DFT results

Q: What does rVV10 give for C16H4F10N4 in P-1?
A: The volume is 11 Å³ per atom.
In experiments on C16H4F10N4 (P-1), the volume is 10.82 Å³/atom (100 K, diffraction).

Task: estimate the SevenNet-l3i5+D3(BJ) (machine-learned potential) result for K2Cu3Br5 in C2/m.
Answer: volume 24 Å³ per atom

Q: What does DFT-LDA give for MoSiC2 in P-4m2 (at 2.5 GPa)?
A: The volume is 11 Å³ per atom.

Q: What does HSE06 hybrid DFT give for AgAu3Hg4S4 in P-1?
A: The volume is 26 Å³ per atom.

Q: What does WC give for LuNbO4 (lutetium niobate) in I4_1/amd?
A: The volume is 14 Å³ per atom.

Q: What does PET-OMat-S (machine-learned potential) give for HfIr5Sn4 in P4/mmm?
A: The volume is 18 Å³ per atom.

Task: estimate the DFT (PBEsol) result for Co2Ga3 in P-3m1 (+2% uniaxial strain along [0001]).
Answer: volume 14 Å³ per atom

Task: estimate the DFT (PBEsol) result for delta-hafnium mononitride (+2.4% uniaxial strain along [111]).
Answer: volume 12 Å³ per atom
Measurements on unstrained HfN (Fm-3m) find a volume of 11.53 Å³/atom (diffraction).